First-principles data

When Ca2AlO3I (P4/nmm) is calculated with DFT-HSE06, the calculated Eg^dir is 4.38 eV.
We ran DFT-r2SCAN on D024 ZrPd3 and found that its K0 is 187 GPa.
When Ge on Sc's site in Sc2GeTe4 (C2/m) is calculated with a hydrogen-like model (on r2SCAN+rVV10's band mass) (remark: a hydrogen-like estimate), the acceptor level above the VBM is 0.00 eV and the deepest defect transition level, from the nearer of the VBM and CBM is 0.00 eV.
When Y7V8MoO32(1 3 -1) (C2) is calculated with DFT-r2SCAN (remark: may be polar), the surface formation energy is 0.98 J/m2.
We ran HSEsol on CaAl2Sb2O7 (R32) and found that its calculated band gap is 4.21 eV.
When YIn3Al8Sb12(-4 1 1) (P1) is calculated with DFT-r2SCAN, the surface formation energy is 0.57 J/m2.
We ran r2SCAN+rVV10 on CaLa2Bi2(1 1 0) (P4/mbm) and found that its E_vac − EF is 3.15 eV.
When O'3-sodium nickel oxide (C2/m) is calculated with DFT-PBEsol, the site magnetic moment (max.) is 0.65 Bohr magnetons, the volume magnetization μ0M is 0.00 T and the magnetic energy difference ΔE = E_other − EFM (lowest-energy other order) is -2 meV per magnetic atom. When NaNiO2 (C2/m) is measured, the ordered moment is 1 μB (monoclinic Jahn-Teller distorted layered structure, powder, for Ni, neutron diffraction).
When K2Bi8Se13 (C2/m) is calculated with DFT-HSE06, the calculated band gap is 1.34 eV. As measured, K2Bi8Se13 (β, P21/m) has an optical gap of 0.54 eV (approximate value, optical).
When the (11-1) surface of In3AsO7 (P21/m) is calculated with DFT-r2SCAN, the surface formation energy is 1.27 J/m2.
When ordered Hf0.25Ti0.75(30-31) (P63/mmc) is calculated with DFT-PBEsol, the E_vac − EF is 3.95 eV.
When the (001) surface of ZnInGaO4 (P21/m) is calculated with HSE06, as a correction to r2SCAN+rVV10, the HSE06 ionization potential is 7.45 eV and the EA (HSE06) is 4.61 eV.
When neutral Va_O in aluminum orthoborate (Cc) is calculated with DFT-r2SCAN, the total magnetic moment difference (cell with one vacancy minus perfect cell) is 0.00 Bohr magnetons.
When the (101) surface of defect chalcopyrite HgGa2S4 (I-4) is calculated with r2SCAN+rVV10, the surface formation energy is 0.59 J/m2.
When neutral Va_Cu in CuPtTe4 (P2/m) is calculated with DFT-r2SCAN, the total magnetic moment difference (cell with one vacancy minus perfect cell) is 0.00 Bohr magnetons.
When CdAlSbSe (Pca21) is calculated with DD-RSH-CAM with spin-orbit coupling, the calculated band gap is 1.87 eV.
We ran DFT-r2SCAN on Ta3W4 (I4/mmm) and found that its modulus of elasticity in shear is 94 GPa and its E-modulus is 253 GPa.
We ran DFT-r2SCAN on PtGaO4 (Cmmm) and found that its mean specific surface energy of the Wulff polyhedron is 1.06 J/m2, its dominant facet family's share of the equilibrium crystal shape (ECS) area is 49 %, its flatness of the equilibrium crystal shape is 3.047, its elongation of the Wulff shape is 1.06, its ECS sphericity is 0.76 and its 5 nm particle formation energy is -1.023 eV per atom.
We ran DFT-r2SCAN on SmTl3 (Pm-3m) and found that its density ρ is 11.72 g cm⁻³, its E_hull (compound itself excluded from the hull) is -50 meV/atom and its density of states at the Fermi energy is 0.47 per eV per atom.
When ThNi3B (Imma) is calculated with r2SCAN+rVV10, the modulus of elasticity in shear is 63 GPa and the E-modulus is 167 GPa.
We ran DFT-r2SCAN on cubic perovskite KPaO3 and found that its density ρ is 6.39 g cm⁻³, its E_hull (compound itself excluded from the hull) is -63 meV/atom and its energy of cohesion is 6.49 eV per atom.
We ran DFT-HSE06 on barium metasilicate (P-1) and found that its calculated band gap is 5.94 eV.
We ran r2SCAN with independent particles and HSE06's gap, where absorption reaches 1 per μm on BaHI (P4/nmm) (gap: HSE06, wavelength: 589, thickness: 500) (remark: 0.90 eV above the gap) and found that its threshold energy hν for an absorption coefficient of 1 per micron is 4.55 eV.
When BiInO2 (P63/mmc) is calculated with DFT-HSE06, the enthalpy of formation is -1.17 eV per atom.
When Zr3ZnGa3 (C2/m) is calculated with RPBE (remark: −1.02 eV on another face), the DFT-RPBE CO adsorption energy is -1.66 eV.
We ran DFT-r2SCAN on a dilute Mn solute in Mo5C2 (C2/c) and found that its E_sol(Mn) is 0.22 eV, its ΔH_sol(Mn) at saturation is 0.22 eV and its volume change per Mn solute atom is -1.7 Å³.
We ran DFT-HSE06 on LiGeSbSe3 (P21) and found that its calculated band gap is 0.69 eV.
When PrPd2PtB (P4mm) is calculated with DFT-r2SCAN, the elongation of the Wulff shape is 1, the flatness of the equilibrium crystal shape is 1.046, the mean specific surface energy of the Wulff polyhedron is 1.27 J/m2, the 5 nm particle formation energy is -0.604 eV per atom and the ECS sphericity is 0.93.
We ran r2SCAN+rVV10 on grumiplucite (Bi2HgS4) (C2/m) and found that its calculated Eg^dir is 1.29 eV. Experiment gives it a band gap of 1.41 eV (powder, diffuse reflectance).
We ran r2SCAN+rVV10 on β-silver selenide(1 0 1) and found that its surface formation energy is 0.58 J/m2.
When Sc11VW12O48 (P2/m) is calculated with r2SCAN+U, the K0 is 219 GPa.
When the (001) surface of Ba8In8O19 (Cm) is calculated with DFT-r2SCAN (remark: may be polar), the surface formation energy is 1.03 J/m2.